DFT results

ordered Mg0.2Cd0.8Te [I-4m2] by HSE06 → theoretical E_g^dir 1.79 eV, bandgap calculated with spin–orbit coupling (SOC) 1.50 eV
germanium (Ge) [P43212] by HSE06 → theoretical E_g^dir 0.97 eV, bandgap calculated with spin–orbit coupling (SOC) 0.93 eV, theoretical density 5.81 g/cm^3, formation energy with respect to competing phases 167 meV/atom [lab value: density = 5880 kg/m³ (γ, tP12, metastable, decompressed from high pressure)]
Ba2 Bi1 Dy1 O6 [C2/m] by HSE06 (remark: 4f levels left out) → theoretical E_g^dir 3.69 eV, bandgap calculated with spin–orbit coupling (SOC) 3.69 eV
NiWO4 [P21/c] by r²SCAN+U+rVV10 → theoretical E_g^dir 1.28 eV [lab value: NiWO4 (P2/c): smallest direct gap = 3.0 eV (nanostructure, UV-Vis-NIR absorbance)]
cadmium indium selenide (CdIn2Se4) [I-42m] by HSE06 → theoretical E_g^dir 1.66 eV, bandgap calculated with spin–orbit coupling (SOC) 1.53 eV [lab value: CdIn2Se4 (P-42m): band gap = 1.55 eV (photocurrent spectral response in a photoelectrochemical cell); CdIn2Se4 (pseudocubic, P-42m): smallest direct gap = 1.72 eV (300 K, optical)]
O12 P4 Ti1 [Pbcn] by HSE06 → theoretical E_g^dir 4.63 eV
ordered Bi2Te2.5S0.5 [Cm] by HSE06 → theoretical E_g^dir 0.71 eV, bandgap calculated with spin–orbit coupling (SOC) 0.00 eV